zinc-blende InP [F-43m], P vacancy by the study of a defect in DD-RSH-CAM (with r2SCAN+rVV10's lattice and size correction) -> E_A − E_VBM of the defect (DD-RSH-CAM) 1.14 eV, DD-RSH-CAM depth of the deepest anion vacancy defect level, measured from the nearer of the VBM and CBM 0.31 eV, DD-RSH-CAM donor transition level below the conduction band minimum 0.31 eV
Al2Cu2Se3S [C2, monoclinic], Ge at the S position by the study of a defect (r2SCAN, along one configuration coordinate) -> FWHM of the defect emission band at 300 K 0.25 eV, defect electron-phonon coupling strength (Huang-Rhys S) 5.9
PdBiTe [P213, cubic], (100)-oriented surface by r2SCAN+rVV10 -> surface formation energy 0.7 J/m2
AgSc2Si2 [P4/mbm, tetragonal], (201)-oriented surface by DFT (r2SCAN) -> surface formation energy 1.3 J/m2
Cu2HgGeTe2S2 [Fmm2], (111) surface by DFT (r2SCAN) -> surface formation energy 0.3 J/m2
Cs2ZnZrSe4 [Fddd], (013) surface by DFT (r2SCAN) -> surface formation energy 0.2 J/m2
Nb3Ho2Si4 [Pnma, orthorhombic] by DFT (r2SCAN) -> bulk elastic modulus 147 GPa
calcium tellurate (CaTeO4) [Pbcn, orthorhombic] by hybrid DFT (HSE06) -> calculated smallest valence-to-conduction band separation at the same k-point 4.44 eV, calculated band gap with SOC 4.45 eV
Sn2Ba [P-3m1, trigonal] by r2SCAN+rVV10 -> atomic volume 35 Å3/atom [measured: volume = 34.65 Å³/atom (293 K, diffraction)]
BiZnPt [F-43m, cubic] by DFT (r2SCAN) -> modulus of rigidity (G) 23 GPa, Young modulus 64 GPa
CuCo [P3m1, trigonal], (0001)-oriented surface by RPBE -> energy of oxygen adsorption with the revised Perdew–Burke–Ernzerhof (RPBE) functional 1.08 eV, energy of carbon adsorption with the revised Perdew–Burke–Ernzerhof (RPBE) functional 4.04 eV, carbon adsorption energy minus oxygen adsorption energy calculated with the RPBE functional 2.964 eV
Hf4BN2 [Cmcm, orthorhombic], (130)-oriented surface by DFT (PBEsol) -> E_vac − E_F 3.6 eV
SrPdF5 [C2/c] by r2SCAN+rVV10 -> formation energy from the elements -2.7 eV/atom
Ti3Cl [Cmcm, orthorhombic], spin-unpolarized by DFT (r2SCAN) -> atomic volume 15 Å3/atom
NaNiPt2O6 [C2/m] by DFT (r2SCAN) -> atomic volume 13 Å3/atom
Zr2SiAsTe2 [P-4m2, tetragonal] by optB86b-vdW -> formation energy from the elements -0.9 eV/atom